{"compound": "BaTiO3", "space_group": "C2/m", "method": "r2SCAN+D3(BJ)-ATM", "E_form [eV atom⁻¹]": -3.32, "measured": "BaTiO3 (P4mm): formation enthalpy -1660 kJ/mol (298 K, Barin's thermochemical tables)"}
{"compound": "CaLaAgTe3", "space_group": "P2_1/m", "method": "PBEsol", "harmonic mean of the directional hole effective masses [m_e]": 0.364, "arithmetic mean of the Voigt and Reuss shear moduli [GPa]": 21.70, "VRH-averaged elastic modulus E [GPa]": 55.10, "ν_VRH": 0.270, "polycrystalline longitudinal elastic wave velocity vl [km/s]": 3.347}
{"compound": "Ti3Co2Al", "space_group": "P4/mmm", "system": "(110) surface, 6.0 Å film", "method": "PBEsol", "average nearest-neighbor distance ⟨dNN⟩ [Å]": 2.479, "film thickness t from the outermost nuclear positions [Å]": 4.430, "shortest interatomic distance d_min [Å]": 2.352}
{"compound": "(100)-oriented Cd5SeTe4 surface", "space_group": "I-4m2", "system": "6.8 Å slab", "method": "PBEsol+D3", "E_vac − E_CBM [eV]": 3.88}
{"compound": "(11-20)-oriented HfZrC surface", "space_group": "P3m1", "system": "4.9 Å slab", "method": "PBEsol", "computed band gap [eV]": 0.00}
{"compound": "Sc10Ge3Te3", "space_group": "P-62m", "system": "neutral Sc-on-Te antisite, 32-atom cell, from the pure elements", "method": "r²SCAN", "ΔEf [eV]": 3.46}
{"compound": "NiCu5", "space_group": "P-3m1", "method": "PBEsol", "magnetization M [Bohr magnetons per atom]": 0.03}
{"compound": "HfTi2Co2Li3", "space_group": "Ama2", "method": "MACE-MPA-0 (machine-learned potential)", "bulk elastic modulus [GPa]": 67}
{"compound": "CaZn4Si3", "space_group": "P4/mmm", "system": "Vac(Si)^0 (8-fold site), pure-element reservoirs, 32-atom supercell", "method": "LDA", "remark": "doubtful: it includes the strain energy of another functional's geometry", "ΔEf [eV]": 0.93}
{"compound": "Sc2Ga3AlN6", "space_group": "C2/m", "method": "MACE-MPA-0 (machine-learned potential)", "E_form [eV atom⁻¹]": -0.86}
{"compound": "D019 La3Al", "method": "PBEsol", "DOS within ~0.2 eV of EF [states/eV per atom]": 1.160}
{"compound": "(11-20)-oriented ScZnIn surface", "space_group": "P6_3mc", "system": "4.5 Å slab", "method": "r²SCAN", "DOS within ~0.2 eV of EF [states/eV per atom]": 0.647}